Simulation summary

| compound | symmetry | method | bulk modulus B [GPa] | expt. |
|---|---|---|---|---|
| åkermanite (MgCa2Si2O7) | - | HSE06 | 93 | bulk modulus = 99 GPa (powder, synchrotron X-ray diffraction below about 1.7 GPa) |
| CaRbF3 | Pm-3m | BLYP | 46 | bulk modulus = 50.33 GPa (perovskite, 298 K, adiabatic, ultrasonic pulse) |
| alpha-CsCl | Pm-3m | r2SCAN+D4 | 19 | bulk modulus = 18.22 GPa (CsCl type, single crystal, 286 K, adiabatic, ultrasonic pulse) |
| matlockite-type SrClF | - | revPBE+D3 | 49 | bulk modulus = 61 GPa |
| Ba | Im-3m | PBE | 9 | bulk modulus = 9.3 GPa (quoted experiment) |
| orthorhombic CsPbBr3 | Pnma | r²SCAN | 19 | bulk modulus = 15.5 GPa |
| B2 NiAl | Pm-3m | r2SCAN+D3 | 184 | bulk modulus = 166 GPa |
| Ag | Fm-3m | PET-MAD, Reuss's bound at 300 K, on a structure that the potential relaxed and DFT didn't | 78 | bulk modulus = 101 GPa |
| karrooite (Ti2MgO5) | - | r2SCAN+D4 | 180 | bulk modulus = 158 GPa (karrooite, pseudobrookite type, disordered cations, isothermal, K' fixed at 4, high-pressure X-ray diffraction) |
| half-Heusler SnNiHf | - | r²SCAN | 140 | - |
| CsCl-type CdTm | Pm-3m | r2SCAN0 | 68 | - |
| AlB2-type MgB2 | P6/mmm | PBE+D3 | 156 | bulk modulus = 151 GPa (X-ray powder diffraction in diamond anvil cell) |